formula	space group	theory	cell volume per atom [A^3/atom]	lab value
Bi$_{2}$Te	P-3m1	DFT-PBE	36	-
Rh2VSn	Fm-3m	DFT-r2SCAN	15	volume = 14.84 Å³/atom (diffraction)
Ra$_{3}$AsI$_{3}$	Pmmm	DFT-r2SCAN	51	-
LiBaBi	Pnma	DFT-PBE	33	-
LiAlTe2	I-42d	r2SCANh	30	-
LuMn2O5(OH)	Cm	DFT-r2SCAN	10	-
LiCo$_{7}$	Im-3m	DFT-r2SCAN	11	-
ScCrS$_{3}$	R-3	r2SCAN+rVV10	19	-
KRaTeF	P4/nmm	DFT-HSE06	33	-
GeSb$_{4}$Te$_{4}$	P-3m1	r2SCAN+D4	31	-
LiCo$_{2}$Ga	Fm-3m	DFT-PBE	11	-
Sr$_{6}$NiZn$_{3}$	C2/m	DFT-r2SCAN	35	-